With SevenNet-l3i5 (machine-learned potential), we obtain for rhombohedral LiAgBi2O6 (R3) a volume of 14.1 A^3/atom. Calculations on normal spinel magnesium aluminate with SevenNet-0 (machine-learned potential) yield a volume of 9.7 A^3/atom. When MgAl2O4 (Fd-3m) is measured, the volume is 9.42 Å³/atom (diffraction). Calculations on NaLiGe4N6 (Cm) with PET-OMat-S (machine-learned potential) yield a volume of 12.0 A^3/atom. Calculations on α-quartz germanium dioxide (P3221) with DFT-PBE yield a volume of 14.3 A^3/atom. In experiments on it, the volume is 13.53 Å³/atom (diffraction).